- CuMg4As3 in P-6m2: PBEsol density 3.814 g/cm³, mean distance to the nearest neighbour 2.641 Å, lattice constant a 4.381 Å, lattice constant c 10.10 Å, mean distance from the Mg site to its first shell of neighbours 2.899 Å
- LiF: r2SCAN density 2.735 g/cm³, mean distance to the nearest neighbour 1.989 Å, lattice constant a 3.979 Å, mean distance from the Li site to its 6 nearest neighbours 1.989 Å [expt.: density 2.64 g/cm³ (single crystal, 295.4 K), a = 4.01 Å]
- La2RhIn8 in P4/mmm: r2SCAN density 7.763 g/cm³, mean distance to the nearest neighbour 3.081 Å, lattice constant a 4.726 Å, lattice constant c 12.44 Å, mean distance from the Rh site to its 8 nearest neighbours 2.780 Å [expt.: a = 4.691, c = 12.3 Å (powder X-ray diffraction of In-flux-grown crystals)]
- Au2ScGaSe4 in P-3m1: PBE density 6.645 g/cm³, mean distance to the nearest neighbour 2.483 Å, lattice constant a 3.941 Å, lattice constant c 15.32 Å, mean distance from the Se site to its 4 nearest neighbours 2.612 Å
- FeNbS4 in P-6m2, spins alternating (0001) planes: PBE+D3(BJ) density 4.464 g/cm³, mean distance to the nearest neighbour 2.370 Å
- NbTaB2 in P4/mmm: PBE density 10.06 g/cm³, mean distance to the nearest neighbour 2.301 Å, lattice constant a 3.255 Å, lattice constant c 4.603 Å, mean distance from the B site to its 6 nearest neighbours 2.302 Å
- Zr2CN in Pmmm: PBE density 6.871 g/cm³, mean distance to the nearest neighbour 2.325 Å
- In2GaN3 in Cmc2_1: PBEsol density 6.767 g/cm³, mean distance to the nearest neighbour 2.018 Å, lattice constant a 10.27 Å, lattice constant b 5.922 Å, lattice constant c 5.511 Å, mean distance from the Ga site to its 4 nearest neighbours 1.953 Å
- vacancy-ordered double perovskite Cs2SnCl6 in Fm-3m, -3% biaxial strain in the (110) plane: PBE density 3.296 g/cm³, mean distance to the nearest neighbour 2.746 Å, shortest distance from Cs to its first shell of neighbours 3.695 Å, longest distance from Cs to its first shell of neighbours 3.907 Å, strain normal to the (110) plane 2.690 %
- MoCo2Al in P4/mmm: PBEsol density 8.209 g/cm³, mean distance to the nearest neighbour 2.517 Å, lattice constant a 4.254 Å, lattice constant c 2.692 Å, mean distance from the Mo site to its 8 nearest neighbours 2.517 Å
- L12 Fe3Ga, -1.6% uniaxial strain along [001]: PBE density 8.073 g/cm³, mean distance to the nearest neighbour 2.574 Å, shortest distance from Ga to its first shell of neighbours 2.574 Å, longest distance from Ga to its first shell of neighbours 2.604 Å, mean transverse strain 0.747 %
- SiGe in R3m: PBE density 3.807 g/cm³, mean distance to the nearest neighbour 2.410 Å, lattice constant a 3.960 Å, lattice constant c 38.81 Å, mean distance from the Ge site to its 4 nearest neighbours 2.441 Å
- NaVP2S7 in C2: PBE density 2.046 g/cm³, mean distance to the nearest neighbour 2.161 Å, lattice constant a 8.699 Å, lattice constant b 9.766 Å, lattice constant c 7.259 Å, β of the conventional cell 108.5 °
- Al4TeSe2S in P31m: PBE+D3(BJ) density 3.477 g/cm³, mean distance to the nearest neighbour 2.431 Å, lattice constant a 6.511 Å, lattice constant c 16.61 Å
- RuCoNiAl6 in P3m1: PBEsol density 4.556 g/cm³, mean distance to the nearest neighbour 2.439 Å, lattice constant a 4.028 Å, lattice constant c 9.871 Å, mean distance from the Al site to its first shell of neighbours 2.681 Å
- TiSi3O8 in Immm: PBEsol density 4.234 g/cm³, mean distance to the nearest neighbour 1.789 Å, lattice constant a 5.523 Å, lattice constant b 6.025 Å, lattice constant c 6.132 Å, mean distance from the Ti site to its 6 nearest neighbours 1.915 Å